At the HSE06@PBE level, MgBaLi2P2O8 (space group P-3m1, #164) shows a computed direct gap Eg,dir of 6.766 eV.
According to GW (G₀W₀@PBE), stishovite (SiO2) ([100], [001] shear strain component = +2.4%) has a computed direct gap Eg,dir of 8.512 eV. Experiment gives unstrained SiO2 (P42/mnm) an optical gap of 8.75 eV (single crystal, 290 K, optical absorption threshold).
At the HSE06@PBE level, a sheet of PbZrBr6 (-3% biaxial strain in its plane) shows a computed direct gap Eg,dir of 3.968 eV.
At the DFT-r2SCAN level, matlockite-type BaFCl shows a computed direct gap Eg,dir of 5.955 eV.